anatase titanium dioxide (I4₁/amd, no. 141) by evGW0@PBEsol → theoretical band gap 4.18 eV; vs experiment: band gap = 3.2 eV (anatase)
triclinic RaSnCl₃F₃ (P1, no. 1) by PBEsol → bulk modulus 18 GPa
triclinic Mg₆SO₃Se₂ (P1, no. 1), +3% biaxial strain in (100), no Poisson relaxation by HSE06 → theoretical band gap 2.51 eV
SrIr2Ge2 (I4/mmm) by r2SCAN → resistivity from phonons at 300 K (in the basal plane) 24.65 μΩ cm, resistivity from phonons at 300 K (along c) 11.57 μΩ cm, electron-phonon coupling constant λ 0.235, electrons' mean free path at 300 K 12.98 nm
tetragonal Sn₂CuIn (P4/mmm, no. 123) by PBEsol → lowest optical phonon at the zone centre (negative if imaginary) -50.22 cm⁻¹
HfTaC2 (Pmmn) by r2SCAN → electron-phonon coupling constant λ 0.656, electrons' mean free path at 300 K 5.448 nm
trigonal WRuAl (P3₁12, no. 151) by SevenNet-l3i5 (machine-learned potential) → lowest optical phonon at the zone centre (negative if imaginary) 52.83 cm⁻¹
tetragonal HfSe (P4/nmm, no. 129) by HSE06+D3(BJ) → density of states within about 0.4 eV of the Fermi level 0.287 states/eV per atom
rhombohedral Li₂LuO₆I (R-3, no. 148), 8 GPa by PBEsol (remark: without LO-TO splitting) → top optical phonon 775 cm-1
Hf2Ru (I4/mmm), on the lattice of Ti2Ru by r2SCAN → resistivity times mean free path, ρλ (in the basal plane) 6.477 10⁻¹⁶ Ω m², resistivity times mean free path, ρλ (along c) 16.17 10⁻¹⁶ Ω m²
trigonal SiGe₄C (P3m1, no. 156), 4.5 GPa by vdW-DF3-opt2 → theoretical band gap 0.00 eV
orthorhombic YNaSSe (Cmm2, no. 35), lattice parameters set to YAgSSe values by PBEsol → lowest optical phonon at the zone centre (negative if imaginary) -71.58 cm⁻¹
monoclinic Ca₃PF₃ (P2₁/m, no. 11) by HSE06 → volume 20.9 Å³/atom
triclinic Y₂Se₂S (P-1, no. 2) by PBEsol → hole mass (harmonic mean over directions) 0.497 m_e, shear modulus (Hill average) 30.18 GPa, Young's modulus (Hill average) 74.55 GPa, highest zone-centre vibration of the computed cell 281.8 cm⁻¹, energy of mixing from Y2Se3 and Y2S3 in the C2/m structure -1.945 meV/atom, Poisson's ratio (Hill average) 0.235
CsK2Au3 (P4/mmm), on the lattice of CsRb2Au3 by HSE06 → theoretical smallest direct gap 1.699 eV
hexagonal SnGe (P6₃mc, no. 186) by SCAN → density of states within about 0.2 eV of the Fermi level 0.030 states/eV per atom
hexagonal titanium aluminum carbide 312 (P6₃/mmc, no. 194) by PBEsol → density of states within about 0.4 eV of the Fermi level 0.325 states/eV per atom
tetragonal KTaN₂ (I-42d, no. 122) by LAK → energy of formation -1.21 eV/atom
MgZr2Rh (P4mm) by optB88-vdW → energy of formation -0.43 eV/atom
tetragonal Bi₂GeS (I-42d, no. 122) by PET-MAD-S 1.6 (machine-learned potential) → volume 33.8 Å³/atom
tetragonal Mg₂ZnO₃ (I4/mmm, no. 139), 4 GPa by PBEsol → lowest optical phonon at the zone centre (negative if imaginary) 163.7 cm⁻¹, mean lattice thermal conductivity at 300 K 22.86 W/(m K), lattice thermal conductivity across the c axis at 300 K 26.03 W/(m K), mean lattice thermal conductivity at 300 K with a single isotope of each element 23.74 W/(m K)
tetragonal Zr₃Pd₂Zn (P4mm, no. 99) by r2SCAN+D3(BJ) → density of states within about 0.2 eV of the Fermi level 0.766 states/eV per atom
trigonal CaAl₂Ge₂ (P-3m1, no. 164), lattice parameters set to YAl₂Ge₂ values by rev-vdW-DF2 → lowest optical phonon at the zone centre (negative if imaginary) 83.34 cm⁻¹
Ba2Rh2Si3Ge3 (C2) by HSE06 → density of states within about 0.4 eV of the Fermi level 0.345 states/eV per atom, highest zone-centre vibration of the computed cell 337.4 cm⁻¹, energy of mixing from BaRhGe3 and BaRhSi3 in the I4mm structure -4.633 meV/atom